Simulation summary

Experimentally, N2 (solid) at ambient pressure has a density of 1.03 g/cm³. We ran HSE06+D3 on N in P42/mnm, #136 (at 2 GPa) and found that its lattice constant c is 4.925 Å, its crystallographic density D_x is 1.403 g/cc and its mean nearest-neighbour distance is 1.101 Å. We ran revPBE0 on AgH4C2N3Se2 in P21/c, #14 and found that its calculated smallest valence-to-conduction band gap at the same k-point is 3.921 eV. Experimentally, Pu2O3 (P-3m1) has a volume of 15.10 Å³/atom (diffraction). We ran DFT-PBEsol on beta-Pu2O3 and found that its atomic volume is 14.0 Å^3/atom. In experiments on La (Fm-3m), the volume is 37.03 Å³/atom (diffraction). When La in Im-3m is calculated with DFT-r2SCAN, the atomic volume is 38.3 Å^3/atom. We ran DFT (LDA) on Ba2SrRu3O9 in R-3m, #166 (at 1.5 GPa) and found that its N(E) within ~0.4 eV of E_F is 0.593 states/eV per atom. We ran DFT-r2SCAN on Mg3CdZn3O7 in R3m, #160 ((0001) in-plane biaxial strain of +2.4%, no out-of-plane cell relaxation) and found that its m_e* is 0.28 m0. When HfNiGa in P-62m (+2% uniaxial strain along [0001]) is calculated with DFT-r2SCAN, the N(E) within ~0.2 eV of E_F is 0.351 states/eV per atom. We ran PET-OMat-S (machine-learned potential) on Li2Ni3As in R-3m, #166 (remark: without LO-TO splitting) and found that its maximum zone-center phonon frequency (no LO-TO splitting) is 378 cm-1. We ran DFT-r2SCAN on Nb2GaC in R-3m and found that its elastic constant C13 is 122.6 GPa, its elastic constant C33 is 269.2 GPa, its elastic constant C44 is 57.34 GPa, its Hill-averaged Poisson ratio is 0.307, its speed of sound (longitudinal, polycrystalline) is 6.073 km/s and its transverse sound velocity v_t of the polycrystalline aggregate is 3.207 km/s. We ran LDA (VWN) on Mg2HfAu2Ga2 in R-3m and found that its N(E) within ~0.2 eV of E_F is 0.389 states/eV per atom. When Fe4Pt4Ni in I4/mmm, #139 (at 4 GPa) is calculated with DFT-PBEsol, the atomic volume is 12.9 Å^3/atom. We ran rev-vdW-DF2 on ordered Zr0.75Ti0.25S2 in R-3m, #166 (at 4 GPa) and found that its calculated energy gap is 0.00 eV. We ran DFT-HSE06 on Ca2TeF2 in P-3m1, #164 (biaxially strained by -1.5% in the (11-20) plane) and found that its atomic volume is 20.8 Å^3/atom. We ran PET-OMAD-S (machine-learned potential) on Al3N2P in Cmc21, #36 and found that its lowest q = 0 optical phonon frequency ν_opt (minus sign if imaginary) is 169.4 cm-1. When Sc5GaTe4 in I4/m is calculated with DFT (LDA) (remark: doubtful: it includes the strain energy of another functional's geometry), the ΔE_f is -1.09 eV atom⁻¹. We ran SevenNet-0 (machine-learned potential) on Li3MgV2Pd18 in I4mm and found that its atomic volume is 15.0 Å^3/atom.